Computed values

Formula  Symmetry  System  Functional  Remark  Result  measured
tetragonal BaTiO3  P4mm  +1.5% biaxial strain in the (001) plane  rigid-ion Morse (force field)  doubtful  volume 13.0 Å³/atom  unstrained BaTiO3 (P4mm): volume 12.86 Å³/atom (diffraction)
PbSi5C3Ge3  P3m1  +1.5% uniaxial strain along [1-100]  MACE-MPA-0 (machine-learned potential)  -  energy relative to the unstrained cell 1.126 meV/atom; uniaxial stress, positive in tension 1.414 GPa  -
Ga2AlSbAs2  #156  -  PET-MAD-S 1.6 (machine-learned potential)  -  lowest optical phonon at the zone centre (negative if imaginary) 51.36 cm⁻¹  -
HfZrO4  P-4m2  +1.5% biaxial strain in the (001) plane  DFT-LDA  -  strain normal to the (001) plane -0.595 %  -